Task: estimate the r2SCAN+rVV10 result for tetragonal BaAgTeF in P4/nmm.
Answer: calculated density 6.65 g/cm^3, formation energy with respect to competing phases -57 meV per atom and cohesion energy 4.41 eV atom⁻¹

Task: estimate the a learned potential, harmonic, on a structure that the potential relaxed and DFT didn't result for ScRh4Be6 in P-6m2.
Answer: lowest Γ-point optical phonon frequency from a machine-learned potential (negative if imaginary) -179 cm-1, ML-potential frequency of the top Gamma-point phonon excluding the LO shift 609 cm-1, lowest phonon frequency at cell-doubling wavevectors from a machine-learning potential (negative if imaginary) -146 cm-1, imaginary soft-mode frequency from an ML potential (most negative value, 0 if none) -179 cm-1 and phonon ω_max (MLIP) 609 cm-1

Q: What does r2SCAN give for trigonal Li3RhAl2 in P-3m1?
A: The calculated band gap is 0.00 eV.

Task: estimate the r2SCAN+rVV10, fully quasi-harmonic result for K4BeSb2 in R-3m.
Answer: mean linear thermal expansion coefficient at room temperature within the full quasi-harmonic approximation (r2SCAN) 27.0 10⁻⁶/K

Q: What does PET-MAD, harmonic (on a structure that the potential relaxed and DFT didn't) give for tetragonal CsKO in P4/nmm (element: Cs)?
A: The lowest Γ-point optical phonon frequency from a machine-learned potential (negative if imaginary) is 58 cm-1, the ML-potential frequency of the top Gamma-point phonon excluding the LO shift is 281 cm-1, the lowest phonon frequency at cell-doubling wavevectors from a machine-learning potential (negative if imaginary) is -34 cm-1, the imaginary soft-mode frequency from an ML potential (most negative value, 0 if none) is -34 cm-1 and the phonon ω_max (MLIP) is 363 cm-1.

Task: estimate the r2SCAN+rVV10 result for tetragonal Ga2TeSe2 in I4_1md.
Answer: calculated EP at the smallest direct gap 0.15 eV and calculated optical absorption edge minus bandgap 0.31 eV

Task: estimate the r2SCAN+rVV10 result for tetragonal LiGaPo2 in I-42d.
Answer: cell volume per atom 32.4 Å³/atom

Q: What does r2SCAN give for tetragonal Cu2PSe4 in I-42m?
A: The calculated density is 5.00 g/cm^3, the formation energy with respect to competing phases is -7 meV per atom, the cohesion energy is 3.22 eV atom⁻¹ and the DOS at EF is 0.97 per eV per atom.

Task: estimate the r2SCAN result for elpasolite Cs2KAlF6 in Fm-3m.
Answer: high-frequency relative permittivity 2.18, lowest Γ-point optical vibrational wavenumber 73 cm-1 and wavenumber of the highest vibrational mode at the Brillouin zone center with TO–LO splitting 615 cm-1

Q: What does HSE06 give for beta-digallium triselenide in Cc?
A: The calculated band gap is 1.94 eV.
When it is measured, the band gap is 1.98 eV (β, 300 K, electrical).

Q: What does r2SCAN give for BaZnO2 in Pnma (no spin)?
A: The formation enthalpy is -2.21 eV atom⁻¹.

Q: What does r2SCAN+rVV10 give for trigonal AlSiS3 in P-31m?
A: The formation enthalpy is -0.92 eV atom⁻¹.

Task: estimate the GW (G₀W₀@r2SCAN) result for tetragonal Li3InP2 in I-42d (start: r²SCAN).
Answer: calculated band gap 2.41 eV
As measured, Li3InP2 (I41/acd) has a band gap of 1.99 eV (powder, UV-Vis reflectance).

Task: estimate the PBE result for cubic ZrNiCuSn in F-43m.
Answer: magnetization M 0.00 μ_B/atom

Task: estimate the HSE06+D3 result for trigonal cadmium sulphide (CdS) in P3m1.
Answer: calculated smallest valence-to-conduction band separation at the same k-point 1.83 eV and calculated density 4.97 g/cm^3
In the lab, CdS (hexagonal, P63mc) shows a band gap of 2.42 eV. In the lab, CdS (phase not stated) shows a density of 4.82 g/cm³ (single crystal, hexagonal, class 6mm).

Q: What does r2SCAN give for hexagonal Ba2Au4H in P-6m2?
A: The ρph(300 K) along the best-conducting direction (r2SCAN) is 24.13 micro-ohm cm, the ρ_max/ρ_min over crystal directions in r2SCAN is 7.2, the phonon contribution to the resistivity at 77 K (Ziman formula, r2SCAN meta-GGA) is 7.09 micro-ohm cm, the phonon-limited temperature coefficient of resistivity α (r2SCAN, 300 K) is 0.373 % per K, the electron transport lifetime τtr at room temperature (Drude model, r2SCAN) is 12.5 fs and the plasma energy ħω_p (r2SCAN) is 3.39 eV.